First-principles data

* α-GeSe in Pnma, freestanding sheet, 1L: DFT (LDA) electron affinity 3.56 eV; vs measured: GeSe (Pnma): electron affinity = 4.27 eV (ionisation energy less the band gap)